SbTeBr in P3m1 by r²SCAN+rVV10 → enthalpy of formation -0.39 eV/atom
Ni<sub>6</sub>SbTe<sub>2</sub> in I4mm by DFT-r2SCAN → average volume per atom 15.1 Å³/atom
Ca<sub>2</sub>CuO<sub>3</sub> in Immm by DFT-HSE06 → computed energy gap 3.35 eV [experimental value: band gap 1.7 eV (electron spectroscopy)]
AgNiF<sub>3</sub> in P-31m, start: HSE06 by G0W0 from HSE06 → HSE06+G0W0 band gap 5.47 eV, minimum spin-conserving direct band gap (HSE06+G0W0) 5.47 eV, spin splitting of the conduction band edge (HSE06+G0W0) 0.00 eV, valence band edge spin splitting (HSE06+G0W0) 0.00 eV
AgInSeS in I2<sub>1</sub>2<sub>1</sub>2<sub>1</sub> by DFT-r2SCAN → enthalpy of formation -0.55 eV/atom
La<sub>2</sub>LuAlO<sub>6</sub> in C2/m by DD-r²SCANH with spin-orbit coupling → computed energy gap 6.16 eV
Zr<sub>2</sub>Pt<sub>2</sub>In in P4<sub>2</sub>/mnm by DFT-r2SCAN → volumetric mass density 11.76 g cm⁻³, E<sub>compound</sub> − E<sub>competing</sub> phases -21 meV per atom, cohesive energy (E<sub>coh</sub>) 6.09 eV/atom, DOS at E<sub>F</sub> 0.53 per eV per atom
As<sub>2</sub>Te<sub>2</sub>S in C2 by rev-vdW-DF2 → average volume per atom 27.9 Å³/atom
Ni3O4 in Cmmm, transition: Néel by r²SCAN+U fit to orders → Néel temperature in the mean-field approximation from a fit to the energies of magnetic configurations 407 K, paramagnetic Curie temperature θ<sub>p</sub> by total-energy mapping of magnetic orders -426 K, magnon bandwidth from energy mapping 111 meV, spin-wave speed c from a spin model fitted to the energies of magnetic orderings 39.9 km s⁻¹
PdICl in Pc by DFT-r2SCAN → ion-clamped dielectric constant (r²SCAN) 8.60
PbAuSiTe<sub>3</sub> in C2/m by DFT-HSE06 → computed direct band gap 1.31 eV
LiSbO<sub>3</sub> in Pnna by DFT-r2SCAN → volumetric mass density 5.42 g cm⁻³, E<sub>compound</sub> − E<sub>competing</sub> phases -51 meV per atom, cohesive energy (E<sub>coh</sub>) 4.38 eV/atom
Ti<sub>2</sub>CuN in P6<sub>3</sub>/mmc by r²SCAN+rVV10 → net magnetic moment μ 0.00 Bohr magnetons per atom
Tb<sub>2</sub>Ti<sub>2</sub>O<sub>5</sub>S<sub>2</sub> in I4/mmm by DFT-PBE → average volume per atom 15.1 Å³/atom [experimental value: volume 14.89 Å³/atom (diffraction)]
NaFeO<sub>2</sub> in I-42d by r²SCAN+U+rVV10 → energy gain of the FM state over the most stable alternative spin configuration -280 meV per magnetic atom
ThOS in P4/nmm by rev-vdW-DF2 → average volume per atom 17.7 Å³/atom [experimental value: volume 17.66 Å³/atom (diffraction)]
TlOsF<sub>6</sub> in R-3 by DFT-r2SCAN → volumetric mass density 6.66 g cm⁻³, E<sub>compound</sub> − E<sub>competing</sub> phases -92 meV per atom, cohesive energy (E<sub>coh</sub>) 4.04 eV/atom
Mn<sub>6</sub>Ir<sub>2</sub>N in P4/mmm by DFT-r2SCAN → volumetric mass density 10.44 g cm⁻³, E<sub>compound</sub> − E<sub>competing</sub> phases 22 meV per atom, cohesive energy (E<sub>coh</sub>) 4.69 eV/atom, DOS at E<sub>F</sub> 0.45 per eV per atom
ZrTiAl2 in P4/mmm by DFT-r2SCAN → enthalpy of formation -0.46 eV/atom
CmTa<sub>4</sub>C<sub>5</sub> in C2/m by DFT-r2SCAN → maximum magnetic moment on an individual atom 6.06 μB, net magnetization 0.00 T, magnitude of the spin polarisation of the Fermi-level density of states 0.0 %, energy gain of the FM state over the most stable alternative spin configuration -5 meV per magnetic atom
Ac2MgSiO6 in Fm-3m by DFT-HSE06 → computed direct band gap 5.59 eV, volumetric mass density 8.66 g cm⁻³
Fe5Sn3 in Cmcm by DFT-PBE → volumetric mass density 8.51 g cm⁻³, E<sub>compound</sub> − E<sub>competing</sub> phases 62 meV per atom, cohesive energy (E<sub>coh</sub>) 4.20 eV/atom, DOS at E<sub>F</sub> 0.61 per eV per atom
C<sub>8</sub>N<sub>4</sub>S<sub>8</sub> in P-1 by r²SCAN+D4 → volumetric mass density 1.85 g cm⁻³, E<sub>compound</sub> − E<sub>competing</sub> phases 444 meV per atom
YbBe2As2 in P-3m1 by DFT-r2SCAN → average volume per atom 17.2 Å³/atom